How well do first-principles methods describe LaCu4 (I-4m2)?

Volume. Experiment gives 16.92 Å³/atom (diffraction). Calculations give 16.11 Å³/atom with GGA-PBEsol and 16.57 Å³/atom with r²SCAN.